Computed values

| crystal | space group | case | theory | remark | result | observed |
|---|---|---|---|---|---|---|
| Co1 Er5 Sn3 | #193 | - | PBE | - | cell parameter a 9.018 angstrom; c-axis lattice parameter 6.489 angstrom | - |
| Ge1 Ir1 Pd1 Si1 | #6 | - | PBEsol | - | electronic density of states near the Fermi level (within about 0.2 eV) 0.199 states/eV per atom | - |
| Ag2 Au1 Sb3 | #38 | - | PET-OMat-S (machine-learned potential) | - | lowest zone-center optical phonon frequency (negative if imaginary) -29.33 cm⁻¹ | - |
| scandia | #43 | - | MACE-MPA-0 (machine-learned potential) | - | formation energy from the elements -3.55 eV/atom | Sc2O3 (cubic, Ia-3): formation enthalpy = -1908 kJ/mol (298 K) |
| Ge1 Si5 | #44 | at 2 GPa | PBEsol | - | volume per atom 20.1 Å^3/atom | - |
| In1 O6 Sr2 Ta1 | #87 | - | LDA | - | calculated electronic band gap 4.12 eV | In1 O6 Sr2 Ta1 (P21/c): band gap = 3.84 eV (powder, diffuse reflectance) |
| tin(IV) nitride | #159 | - | TPSS | - | calculated electronic band gap 0.39 eV | Sn3N4 (γ, spinel, Fd-3m): band gap = 1.55 eV |
| Ba2 Cd1 Ge1 O5 | #25 | - | r2SCAN | - | longest O bond length in the first coordination shell 2.207 angstrom | - |
| germanium monoselenide | - | sheet, +2.4% uniaxial strain along a shortest lattice vector | PBEsol | doubtful | harmonic average of the effective mass of holes over crystal directions 0.092 m0 | - |
| Mg1 O3 Zn2 | #156 | - | PBE | - | cell parameter a 3.295 angstrom; c-axis lattice parameter 15.73 angstrom; crystallographic density Dx 4.560 g/cm³; mean distance to the closest neighbouring atom 1.997 angstrom; smallest first-neighbour distance of magnesium 1.985 angstrom; longest Mg bond length in the first coordination shell 2.001 angstrom | - |
| gallium(II) selenide | - | sheet, on the lattice of GaTe | HSE06 | - | ionization potential 6.03 eV | - |
| Ge1 N4 Si2 | #6 | +2% biaxial strain in the (001) plane, other dimensions held | GFN1-xTB (tight binding) | - | electron effective mass m* 0.79 m0 | - |